DFT results

Crystal, Space group, System, Method, Remark, Result, measured
GeSi3C3Sn, "P3m1, no. 156", pressurized to 9 GPa, PBEsol, -, cell volume per atom 13.2 Å3/atom, -
α-zirconium monosilicide, -, -, PBE, without LO-TO splitting, ω_max(Γ) 388 1/cm, -
Rb3NbO8, I-42m, -, MACE-MPA-0 (machine-learned potential), -, cell volume per atom 17.7 Å3/atom, -
Hf3Pd2Si3, Cmcm, -, SevenNet-0 (machine-learned potential), without LO-TO splitting, ω_max(Γ) 438 1/cm, -
Ge5Si9, "R3m, no. 160", -1.5% equibiaxial strain in (10-10), PBE, doubtful: the gap is so narrow that the bands may be inverted, effective mass of electrons 0.29 m_0, -
AsI3 (arsenic triiodide), "R-3, no. 148", pressurized to 1.5 GPa, r2SCAN, -, effective mass of electrons 0.46 m_0, -
Mn2SeTe, P3m1, on the lattice of Zn2SeTe, PBEsol, doubtful, DOS within ~0.2 eV of E_F 0.759 states/eV per atom; spin polarization P close to the Fermi level -55.81 %, -
ordered Cd0.25Mg0.75O, "Cm, no. 8", -, LDA, -, computed direct band gap 1.719 eV, -
CdTe (cadmium telluride), -, -, PET-MAD-S 1.6 (machine-learned potential), -, cell volume per atom 35.2 Å3/atom, volume = 34.01 Å³/atom (diffraction)
ordered MoSe0.5S1.5, -, "two-dimensional crystal, +1.6% in-plane biaxial strain", Stillinger-Weber (force field), without LO-TO splitting, ω_max(Γ) 498 1/cm, -
lisitsynite (KBSi2O6), -, -, r2SCAN, -, longest K bond length in the first coordination shell 2.679 Å, -
fluorite-type PtGa2, "Fm-3m, no. 225", +1.6% equibiaxial strain in (001), r2SCAN, without LO-TO splitting, ω_max(Γ) 174 1/cm, -
Pd3GaBiS2, "R-3m, no. 166", +3% equibiaxial strain in (10-10), LDA, -, DOS within ~0.2 eV of E_F 0.425 states/eV per atom, -
BiRu2AsO6, R3, +1% biaxial strain in the (0001) plane, PBEsol, -, unit-cell edge length a 5.682 Å; c-axis lattice parameter 12.51 Å; crystallographic density D_x 8.290 g/cm^3; average distance from each atom to its closest neighbor 2.039 Å; shortest As–neighbor distance in the first coordination shell 1.997 Å; longest As bond length in the first coordination shell 1.997 Å, -
PtCu4, "R-3m, no. 166", -, MS2, -, DOS within ~0.2 eV of E_F 0.339 states/eV per atom, -
GaBP2, "P-4m2, no. 115", -, PET-MAD-S 1.6 (machine-learned potential), without LO-TO splitting, ω_max(Γ) 687 1/cm, -
NaMnH3, "Pm-3m, no. 221", "ε_biax = +1.5% in the (111) plane, all other strains zero", HSE06, not the ground state, largest on-site spin moment 4.218 μ_B, -
MoTe2 (molybdenum ditelluride), -, "two-dimensional crystal, uniaxial strain ε_yy = -2%, y in-plane and ⊥ shortest lattice vector", LDA, -, E_vac − E_F 4.84 eV, -
ZrPCl, P-4m2, at 2 GPa, vdW-DF-cx, -, cell volume per atom 20.7 Å3/atom, -
trirutile cobalt tantalate, -, "collinear AFM, moments changing sign from one (001) plane to the next", r2SCAN, -, unit-cell edge length a 4.749 Å; c-axis lattice parameter 9.139 Å; crystallographic density D_x 8.328 g/cm^3; average distance from each atom to its closest neighbor 1.993 Å, "CoTa2O6 (P42/mnm): a = 4.736, c = 9.173 Å (powder X-ray diffraction at room temperature)"
Sb2Se2Te, "R-3m, no. 166", "ε_biax = +2% in the (0001) plane, all other strains zero", r2SCAN+rVV10, without LO-TO splitting, ω_max(Γ) 185 1/cm, -
Sc2Ti2Se7, "C2/m, no. 12", -, PBEsol, -, ΔH_f -1.18 eV per atom, -
Zr4GeSb7, "Pm, no. 6", -, LDA, -, DOS within ~0.4 eV of E_F 0.313 states/eV per atom, -
AuBr (gold(I) bromide), -, "two-dimensional crystal, uniaxial strain ε_yy = +1.5%, y in-plane and ⊥ shortest lattice vector", WC, -, conduction band minimum below the vacuum level 3.25 eV, -